First-principles data

optB88-vdW predicts that Mo1 S1 Se1 (P6_3mc) has a volume of 19.7 Å³/atom.
EAM (force field) gives Ag2 Cu7 Ni1 Pt2 (Pmm2) (+2% (001) biaxial strain) a volume of 13.1 Å³/atom.
Measurements on unstrained BaSnP2O8 (C2/m) find a volume of 14.13 Å³/atom (293 K, diffraction). PBE predicts that α-BaSnP2O8 ([001] axis strained uniaxially by +1.6%) has a volume of 15.1 Å³/atom.
PBE predicts that cubic CsCaBr3 (at 6 GPa) has a volume of 31.6 Å³/atom.